First-principles data

Compound, Symmetry, System, Theory, Remark, Result, observed
CuIn₃I₄, No. 217, -, r2SCAN+rVV10, -, net magnetic moment μ 0.0 μB per atom, -
Na₂PdSe₂, No. 36, -, "r2SCAN, of the electrons alone, at long wavelengths", -, n 2.698, -
NaRhF4, Cmmm, -, r2SCAN, -, E_form -2.2 eV per atom, -
Cs₂Sn₂S₅, No. 215, -, "r2SCAN+rVV10 with independent particles and HSE06's gap, at long wavelengths", -, Δn(ω→0) in the IPA 0.000; static refractive index in the independent-particle approximation 1.95, -
AgHg₂GaTe₄, No. 6, -, HSE06+D3, -, volume 31 Å³/atom, -
Li₆Al₂Sn, No. 164, -, "r2SCAN, from the optical spectrum", -, plasma frequency of the Drude term 3.87 eV, -
CuHS, P4/nmm, -, r2SCAN+D4, -, volume 13 Å³/atom, -
ilmenite-type zinc metagermanate, No. 148, -, r2SCAN, -, ion-clamped dielectric constant (r²SCAN) 4.01, -
As2Se3, R-3m, -, r2SCAN, -, volume 24 Å³/atom, As2Se3 (P21/c): volume = 25.93 Å³/atom (diffraction)
BaPbBr3Cl, Pmc21, -, r2SCAN, -, E_form -1.9 eV per atom, -
Tl₃SbS₃, No. 160, -, r2SCAN, -, volume 29 Å³/atom, -
PbCdCl₄, No. 88, -, r2SCAN+rVV10, -, density 4.79 g cm⁻³; decomposition energy (negative if stable) 35 meV atom⁻¹; cohesion energy 3.03 eV per atom, -
HfAl₂, No. 65, -, PBEsol, -, E_form -0.4 eV per atom, -
Hf2ZrS6, P-31m, -, r2SCAN, -, volume 24 Å³/atom, -
NbTe, Fm-3m, "wavelength: 633, thickness: 10", "r2SCAN, for the best-conducting or the mean polarisation", -, lowest plasmon resonance energy (max-conductivity or avg. polarization) 20.17 eV, -
strontium diazide, No. 68, -, r2SCAN, -, E_form -0.2 eV per atom, Sr(N3)2 (Fddd): formation enthalpy = 8.8 kJ/mol (298 K)
Lu₂SnI₂, No. 164, -, r2SCAN+rVV10, -, E_form -1.2 eV per atom, -
BaIn₂O₄, No. 227, -, PBEsol, -, calculated minimum direct band gap 1.87 eV, "BaIn2O4 (monoclinic, P21/c): band gap = 2.8 eV (powder, diffuse reflectance)"
ordered Ba₀.₅Sr₀.₅NpN₃, No. 23, -, "r2SCAN, of the electrons alone, at long wavelengths", -, n 3.446; double refraction 0.948, -
ThHgAsP, P3m1, -, HSE06, -, static dielectric constant ε_0 29, -
lanthanum(III) phosphate, No. 121, -, r2SCAN, -, density 4.74 g cm⁻³; decomposition energy (negative if stable) 55 meV atom⁻¹; cohesion energy 6.36 eV per atom, "LaPO4 (monazite, P21/c): density = 5.08 g/cm³ (calculated from cell)"
IrCd₂Zn₃, No. 166, -, r2SCAN, -, E_form -0.2 eV per atom, -
Tc₃C, No. 166, -, r2SCAN, -, E_form 0.1 eV per atom, -
PaIrGa₂, No. 63, -, r2SCAN, -, E_form -0.7 eV per atom, -
Hg₃AlOF₇, No. 8, -, r2SCAN+D4, -, density 7.80 g cm⁻³, -
AcMgBiAs, I4/mmm, -, r2SCAN+rVV10, the magnetic order is undecided, net magnetic moment μ 0.1 μB per atom, -
L12 YIn₃, -, -, "r2SCAN, from the optical spectrum", -, plasma frequency of the Drude term 6.44 eV, -
Ca₂SnCl₆, No. 162, -, HSE06, -, calculated minimum direct band gap 4.47 eV, -
divanadium hydride, No. 12, -, r2SCAN, -, ω_max(Γ) without LO-TO splitting 1904 1/cm; min. optical phonon freq. 242 1/cm; frequency ω for in-phase motion of hydrogen and its periodic copies 1129 1/cm, -
SrTiCl₆, No. 2, -, "r2SCAN+rVV10 with independent particles and HSE06's gap, at long wavelengths", -, Δn(ω→0) in the IPA 0.051; static refractive index in the independent-particle approximation 1.92, -
ordered BiBr₀.₅Cl₃.₅, No. 1, -, r2SCAN+rVV10, -, density 4.28 g cm⁻³; decomposition energy (negative if stable) 49 meV atom⁻¹; cohesion energy 2.53 eV per atom, -
Na₃Ac₃Se₂S₄, No. 164, -, "r2SCAN, of the electrons alone, at long wavelengths", -, n 2.156; double refraction 0.203, -